Benchmark for Tl4HfS4 (P-1)

Volume
- calculated, r2SCAN+rVV10: 26.17 Å³/atom
- experiment: 26.25 Å³/atom (296 K, diffraction)